First-principles data

Ba2HFBr2 (P-4m2) by DFT (r2SCAN) => theoretical smallest direct gap 4.316 eV
VPdNi2Ge2 (P4mm), at 5 GPa by HISS => theoretical band gap 0.00 eV
Ca2MgGa3 (R-3m), on the lattice of Ca2MgAl3 by DFT (r2SCAN) => resistivity times mean free path, ρλ (along c) 15.63 10⁻¹⁶ Ω m²
Rb2CdF2I2 (I4/mmm), -1.5% biaxial strain in the (001) plane, other dimensions held by DFT (r2SCAN) => static permittivity 6.7
silicon carbide (Cmmm), +0.8% biaxial strain in the (001) plane by rev-vdW-DF2 => volume 14.8 Å³/atom; vs measured: unstrained SiC (R3m): volume 10.35 Å³/atom (diffraction)
La2PtCuC (P4/mmm) by DFT (PBEsol) => volume 21.4 Å³/atom
YHf2B6 (P6/mmm) by PET-OMAD-S (machine-learned potential) => elastic constant C44 197.0 GPa, Poisson's ratio (Hill average) 0.145, longitudinal speed of sound in a polycrystal 7.142 km/s, transverse speed of sound in a polycrystal 4.602 km/s, elastic Debye temperature 689.8 K
Sc2PbSb (R-3m) by MACE-MPA-0 (machine-learned potential) (remark: without LO-TO splitting) => top optical phonon 196 cm-1
ordered Sc0.5Al0.5N (P4/mmm), -1.2% biaxial strain in the (001) plane by DFT (PBEsol) => lowest optical phonon at the zone centre (negative if imaginary) 110.5 cm⁻¹
TaCo2Ga (Fm-3m), -2.4% biaxial strain in the (001) plane by DFT (r2SCAN) => volume 12.7 Å³/atom; vs measured: unstrained TaCo2Ga (Fm-3m): volume 12.99 Å³/atom (diffraction)
TiWNi2Zn2 (P-3m1) by SevenNet-0 (machine-learned potential) => volume 13.5 Å³/atom
RbMgSbI6 (P312) by hybrid DFT (HSE06) => theoretical smallest direct gap 3.225 eV, hole mass (harmonic mean over directions) 4.205 m_e
Nb4AlC2As (P-6m2) by LDA (VWN) => theoretical band gap 0.00 eV
silicon dioxide (Pna21) by DFT (PBEsol) => theoretical band gap 5.67 eV; vs measured: SiO2 (α-quartz, P3121): band gap 8.9 eV
Ba2SrV2O8 (R-3m) by HSE06+BSE => binding energy of the lowest direct exciton 1.990 eV, energy of the lowest bright exciton 3.766 eV, refractive index at 589 nm with excitons 1.985
vanadium monoxide (P4/nmm), +0.75% shear strain between [100] and [001] by DFT (PBEsol) => density of states within about 0.2 eV of the Fermi level 0.721 states/eV per atom, mean Fermi velocity 3.555 10⁵ m/s, energy relative to the unstrained cell 0.026 meV/atom, shear stress 0.165 GPa